Computed values

HSE03 gives ZnSnSe2 (space group #6) a calculated largest energy gap near the Fermi level of 0.568 eV and a calculated energy gap between occupied and unoccupied states of 0.568 eV. PBE predicts that the neutral Nb_Y defect (site 2 of 2) in Y2TaNbO8 (space group #3) (supercell size: 24 atoms) has a calculated largest energy gap near the Fermi level of 3.193 eV and a calculated energy gap between occupied and unoccupied states of 0.000 eV. LDA gives ordered Hf0.75Zr0.25Se2 (space group #10) a calculated largest energy gap near the Fermi level of 0.306 eV and a calculated energy gap between occupied and unoccupied states of 0.306 eV. HSE06+D3(BJ)-ATM predicts that the neutral Vac_Sn defect in SnO2 (space group #61) (supercell size: 48 atoms) (remark: doubtful) has a calculated largest energy gap near the Fermi level of 0.757 eV. Measurements on undoped SnO2 (phase not stated) find a band gap of 3.6 eV (bulk, approximate). HSE06 gives the neutral Vac_S defect (next to 4 Cd and 2 Pb) in PbCd4S5 (space group #12) (supercell size: 30 atoms) a calculated largest energy gap near the Fermi level of 0.612 eV and a calculated energy gap between occupied and unoccupied states of 0.612 eV. PBEsol predicts that the neutral Li_i defect in NaH (space group #225) (supercell size: 32 atoms) has a calculated largest energy gap near the Fermi level of 3.514 eV and a calculated energy gap between occupied and unoccupied states of 0.000 eV. BLYP gives the neutral Vac_Ge defect in ordered Ge0.25Si0.75O2 (space group #10) (supercell size: 72 atoms) (remark: doubtful: the moment doesn't fit the electron count, so bands are partly filled on this k-mesh) a calculated largest energy gap near the Fermi level of 3.569 eV and a calculated energy gap between occupied and unoccupied states of 0.000 eV. r2SCAN gives the Na_Li defect in chalcopyrite LiInTe2 (space group #122) (1 in every 8 substituted) a calculated largest energy gap near the Fermi level of 1.876 eV and a calculated energy gap between occupied and unoccupied states of 1.876 eV. In experiments on undoped LiInTe2 (tetragonal, I-42d), the band gap is 1.5 eV (direct). PBE0 gives HfZrNi2Sn2 (space group R3m) a calculated largest energy gap near the Fermi level of 1.252 eV and a calculated energy gap between occupied and unoccupied states of 1.252 eV. PBE gives the neutral Vac_P defect in zinc blende InP (space group #216) (supercell size: 32 atoms) a calculated largest energy gap near the Fermi level of 0.794 eV and a calculated energy gap between occupied and unoccupied states of 0.000 eV. In the lab, undoped InP (sphalerite, F-43m) shows a band gap of 1.35 eV (at Γ). AM05 gives the neutral O_i defect in NiO (space group #166) (supercell size: 28 atoms) a calculated largest energy gap near the Fermi level of 0.315 eV and a calculated energy gap between occupied and unoccupied states of 0.315 eV. In the lab, undoped NiO (R-3m) shows a band gap of 3.5 eV (4 K, optical reflectivity). r2SCAN gives the neutral H_i defect in Ga2CS (space group #160) (supercell size: 28 atoms) a calculated largest energy gap near the Fermi level of 1.301 eV and a calculated energy gap between occupied and unoccupied states of 0.000 eV.